Simulation summary

Formula, Symmetry, observed, Functional, Remark, Result
Sb₂Se₃, #166, "Sb2Se3 (Pnma): formation enthalpy = -128.7 kJ/mol (298.15 K, weighted average of two determinations, calorimetry)", HSE06+D3, -, enthalpy of formation -0.26 eV per atom
LuLaO₃, #148, "LuLaO3 (Pnma): optical gap = 5.6 eV (at an unstated temperature, on a single crystal)", HSE06, -, calculated VBM–CBM gap 4.41 eV
Ge₉O₁₇, #4, -, r²SCAN, -, incompressibility 194 GPa
NiV2O6, P2/m, -, r2SCAN+U, the magnetic order is undecided, largest atom-resolved magnetic moment 1.68 μ_B; magnetization 0.22 T; magnetic energy difference ΔE = E_other − E_FM (lowest-energy other order) 0.0 meV per magnetic atom
MgBaGeO₄, #173, -, HSE06, -, calculated VBM–CBM gap 5.46 eV
olivine-type MnCaGeO₄, -, -, r2SCAN+U, -, crystallographic density D_x 4.32 g/cm^3; energy relative to the most stable decomposition products 60 meV atom⁻¹
KBa3SbTe2, Cc, -, r2SCAN+rVV10, -, incompressibility 27 GPa
2H-SnS2, P-3m1, "formation enthalpy = -153.6 kJ/mol, or -0.5307 eV/atom (298 K)", vdW-DF-cx, -, enthalpy of formation -0.45 eV per atom
In₂Se₅, #11, -, r2SCAN+rVV10, -, calculated VBM–CBM gap 1.33 eV
Ti₁₆BaN₂₀, #166, -, r²SCAN, -, mean atomic volume 11.8 A^3/atom
scheelite-type PbWO4, I41/a, band gap = 3.9 eV (scheelite), GLLB-SC, -, "electronic band gap (DFT, GLLB-SC) 5.02 eV"
Mg3V2O8, P21/c, "Mg3V2O8 (orthorhombic, Cmce): density = 3.473 g/cm³ (calculated crystallographic density)", r2SCAN+U, -, crystallographic density D_x 2.88 g/cm^3; energy relative to the most stable decomposition products 33 meV atom⁻¹